Computed values

SnPb3Se3Te [R3m] | HSEsol | volume 29 A^3/atom
AlIn2LiCl6 [Fm-3m] | SevenNet-0 (machine-learned potential) | volume 24 A^3/atom
CdAg2GeSeSTe2 [Cm] | rev-vdW-DF2 | volume 29 A^3/atom
InSc2N3 [Immm] | PBEsol | volume 12 A^3/atom
RhNaF6 [R-3] | WC | volume 14 A^3/atom
Cu2SiS3 [Imm2] | PET-OMat-S (machine-learned potential) | volume 18 A^3/atom
Hg4Mg2Te3Se3 [P1] | r2SCAN | volume 32 A^3/atom
Hg2Zn3CdS5Se [Cm] | PBEsol | volume 22 A^3/atom
Ag2BeI4 [I-42m] | GFN1-xTB (tight binding) | volume 35 A^3/atom
copper | SevenNet-0 (machine-learned potential) | volume 12 A^3/atom [lab value: volume 11.81 Å³/atom (diffraction)]
Ag4Rh [I4/m], -2.4% [001] uniaxial strain | HSE06 | volume 17 A^3/atom
SnAgSb [F-43m] | HISS+SOC | volume 26 A^3/atom
ordered Mg0.5Cd0.25Zn0.25Se [P-4m2], under biaxial strain of -1% in the (110) plane | PBEsol | volume 25 A^3/atom
InAl3Sb2As2 [Cm], -0.8% biaxial strain in the (010) plane | r2SCAN+D4 | volume 27 A^3/atom
AgNa2RbO2 [Pnnm] | MACE-MPA-0 (machine-learned potential) | volume 20 A^3/atom
ZnPt2Y3 [P4/mmm] | r2SCAN-L | volume 22 A^3/atom
TaRuC [P-62m] | r2SCAN | volume 12 A^3/atom
Heusler InPd2Gd, under biaxial strain of +2% in the (001) plane | optB88-vdW+U | volume 20 A^3/atom [lab value: unstrained InPd2Gd (Fm-3m): volume 19.27 Å³/atom (diffraction)]
gallium vanadate [F-43m] | PBEsol+U | volume 23 A^3/atom
NbTiB4 [Pmmm], periodic 1/1 multilayer | SevenNet-l3i5 (machine-learned potential) | volume 9 A^3/atom
AgCu5 [P-6m2] | r2SCAN+rVV10 | volume 12 A^3/atom
Ba2NbSnO6 [P4/mmm] | PBEsol | volume 14 A^3/atom
ordered W0.5Mo0.5Rh [P4/mmm] | SCAN | volume 14 A^3/atom
1T-tantalum diselenide, -1.6% [11-20] uniaxial strain | BEEF-vdW | volume 23 A^3/atom [lab value: unstrained TaSe2 (P63/mmc): volume 21.67 Å³/atom (diffraction)]
Cd3BeO4 [I-42m] | MS-PBEl | volume 14 A^3/atom
Al4Ir [R-3m] | HISS | volume 15 A^3/atom
PtNb2 [P4/nmm] | MS-PBEl | volume 17 A^3/atom
ZnSc2O4 [R3m] | MACE-MPA-0 (machine-learned potential) | volume 13 A^3/atom
Hf2TiVN [P4/mmm] | HSE06 | volume 16 A^3/atom
tungsten trisulfide [P6/mmm] | HSE12s+SOC | volume 27 A^3/atom
Ta3Sb [Pm-3m] | BEEF-vdW | volume 19 A^3/atom [lab value: Ta3Sb (Pm-3n): volume 18.24 Å³/atom (diffraction)]
InScYb2O [P4/mmm] | OFR2 | volume 19 A^3/atom